Simulation summary

formula, space group, system, functional, result, lab value
K2NaFeF6, Fm-3m, -, r²SCAN, bulk modulus 51 GPa, -
tetragonal La₂NpO₄S, P4/mmm, -, r2SCAN+U, "highest vibration at Γ, without the longitudinal shift 589 cm⁻¹; share of the strongest infrared line in the strength of all 57 %; strength of the strongest infrared line 4243 km/mol per formula unit; strength per volume of all the infrared lines 53.71 km/mol per Å³; frequency of the strongest infrared line 300 cm⁻¹", -
LuS2, C2/m, -, r²SCAN, net magnetic moment 0.0 μB per atom, -
KPo4Te3, P4/mmm, -, r2SCAN+rVV10, formation energy -0.2 eV per atom, -
L21 ScPt₂In, -, -, r²SCAN, shear modulus 27.6 GPa; Young's modulus 78.2 GPa, -
tetragonal barium triselenide, P-42₁m, -, HSE, calculated band gap 1.9 eV, "band gap = 1.6 eV (powder, optical absorption edge)"
ZnN2O2F4, P21/c, -, r2SCAN+rVV10, density 3.19 g/cm³; energy above competing phases 20 meV/atom; cohesive energy 3.47 eV/atom, -
ZnSb2, Pna21, "temperature: 600, bands: hse06, carriers: electrons, doping: 19", "AMSET without the carriers' screening of phonons (r2SCAN's bands fitted to HSE06's, with spin-orbit coupling)", rate at which polar phonons scatter electrons in the pure crystal at 600 K 15.4 per ps; Seebeck coefficient with 10¹⁹ electrons per cm³ at 600 K by AMSET -387 μV/K, -
FePt12O16, Fm-3, -, r2SCAN+U, density 12.30 g/cm³; energy above competing phases 6 meV/atom; states at Fermi level 0.17 per eV per atom, -
trigonal AlTi₄N₅, P3m1, -, r²SCAN, formation energy -1.9 eV per atom, -
tetragonal Tm₅Mg₂S₈, I4/mmm, (001) surface plane, r²SCAN, surface energy 0.7 J/m², -
orthorhombic Tc₈RhGe, Amm2, -, r²SCAN, volume 14 Å³ per atom, -
monoclinic LiMgScWN₄, Pc, -, r²SCAN, bulk modulus 114 GPa, -
trigonal ZrNbS₄, P-3m1, -, r2SCAN+rVV10, bulk modulus 39 GPa, -
Y4RhH12, Im-3m, -, r²SCAN, net magnetic moment 0.2 μB per atom, -
NbRuB2, Pmc21, -, GGA-PBEsol, net magnetic moment 0.0 μB per atom, -